First-principles data

According to PBE0, GdH2NO5 (P2_1) has a calculated least direct gap of 6.58 eV.
According to AM05, β-AgI has a volume of 34.4 Å³ per atom. In the lab, AgI (P63mc) shows a volume of 34.03 Å³/atom (diffraction).
According to optB86b-vdW, rutile F2Mg (remark: without LO-TO splitting) has a top optical phonon of 503 cm⁻¹. Experiment gives F2Mg (P42/mnm) a highest zone-centre phonon of 511.2 cm⁻¹ (rutile, single crystal, 300 K, Raman spectroscopy).
According to PET-OMat (a learned potential that was trained on PBE), at its own relaxed structure and not DFT's, AlB2-type ErSi2 has an energy of formation of -0.51 eV per atom.
According to PBE0, orthorhombic DyFeO3 has an energy of formation of -2.79 eV per atom. Experiment gives DyFeO3 (Pnma) a formation enthalpy of -1370 kJ/mol (298.15 K, solid-state electrochemical cells and DSC).
According to revPBE, Cs2SnI6 (Fm-3m) has a lattice constant a of 12.625 Å. Measurements on Cs2SnI6 (Fm-3m) find a = 11.628 Å (cubic, powder, 298 K, XRD Rietveld refinement).
At the DFT (PBE) level, α-SeSn (Pnma) shows a volume of 28.3 Å³ per atom. As measured, SeSn (Fm-3m) has a volume of 27.27 Å³/atom (diffraction).
At the AM05 level, α-B4CaO7 shows a volume of 10.1 Å³ per atom.